Simulation summary

[r2SCAN] ZnCd₂MgS₄ (Pmmm), at p = 6 GPa: volume = 18 A^3/atom
[MACE-MPA-0 (machine-learned potential)] NbRuO₄ (Cmmm), (001) in-plane biaxial strain of +1.2%: volume = 12 A^3/atom
[PBE+U] Mo₂CoKO₈ (C2/m): volume = 17 A^3/atom
[PBE] Pb₂Ge (Fm-3m): volume = 31 A^3/atom
[rev-vdW-DF2] Li2RhGa (F-43m): volume = 13 A^3/atom; vs lab value: volume = 13.72 Å³/atom (diffraction)
[PBE] Zr3Si3N8 (P-6): volume = 14 A^3/atom
[r2SCAN] Zn₂SSe (P3m1): volume = 21 A^3/atom
[PBE] IrMnBaAs₂ (I-4m2): volume = 22 A^3/atom
[MACE-MPA-0 (machine-learned potential)] pyrochlore lutetium stannate: volume = 13 A^3/atom
[PBEsol] Bi₂Mg₂Eu (P-3m1), (0001) in-plane biaxial strain of +0.8%: volume = 30 A^3/atom; vs lab value: unstrained Bi2Mg2Eu (P-3m1): volume = 30.90 Å³/atom (173 K, diffraction)
[r2SCAN] Ti2PtPdSi2 (Pmn21), +2.4% uniaxial strain along [001]: volume = 15 A^3/atom
[MS2] cubic lead titanium oxide: volume = 12 A^3/atom; vs lab value: PbTiO3 (P4mm): volume = 12.62 Å³/atom (298 K, diffraction)